Simulation summary

Compound	Symmetry	Theory	Volume [Å³ per atom]	experimental value
MgN3TaTi	C2/m, no. 12	r2SCAN meta-GGA	10.0	-
ordered Ta1.5Nb1.5Ga	R32, no. 155	r2SCAN meta-GGA	17.2	-
NiSnTh	Pnma, no. 62	r2SCAN meta-GGA	21.9	NiSnTh (F-43m): volume = 23.35 Å³/atom (diffraction)
Y3N2	R-3m	r²SCAN+rVV10	18.3	-